Calculations on a freestanding sheet of TeP₂O₆F₂ in No. 147 (1-layer slab) with r2SCAN+D3(BJ) yield an electron affinity χ of 3.12 eV.
With PBEsol, we obtain for the CoPd₂ (001) surface in No. 71 (film thickness 16.2 Å) a N(E) within ~0.2 eV of EF of 1.071 states/eV per atom, a spin polarisation near the Fermi level of -71.97 % and a maximum site-projected spin moment of 2.064 μ_B.
Calculations on MgNi₆As₂P₂ in No. 38 with MACE-MPA-0 (machine-learned potential) yield an enthalpy of formation of -0.43 eV per atom.
With LDA, we obtain for a neutral Co-on-Ni antisite (site 4 of 5) in Co3Ni5 in Pmm2 (32-atom cell, Co-rich) (remark: doubtful: it includes the strain energy of another functional's geometry) a defect formation enthalpy ΔHf of 0.01 eV.
Calculations on CaMgAu₄In₂ in No. 12 with PBEsol yield a lattice parameter a of 8.205 Å, a lattice constant b of 4.742 Å, a lattice parameter c of 8.492 Å, a calculated density of 11.44 g cm⁻³, a ⟨dNN⟩ of 2.828 Å and an average distance between Au and its 11 nearest neighbours of 3.039 Å.
Calculations on a neutral Co monovacancy (V_Co) (next to 4 Al and 4 Hf) in HfCo₃Al₂ in No. 164 (36-atom simulation cell) with r²SCAN (remark: doubtful) yield a N(E) within ~0.4 eV of EF of 0.387 states/eV per atom, a spin polarisation near the Fermi level of 34.90 %, a total magnetization of the cell of 4.472 μ_B and a maximum site-projected spin moment of 1.086 μ_B.
Calculations on Ti₆Ir₇Al₁₆ in No. 225 with optB86b-vdW yield a N(E) within ~0.4 eV of EF of 0.555 states/eV per atom.
Calculations on Cu2O in Cmcm with HSE06 yield a V/N of 14.1 Å³ per atom. Measurements on Cu2O (Pn-3m) find a volume of 12.97 Å³/atom (diffraction).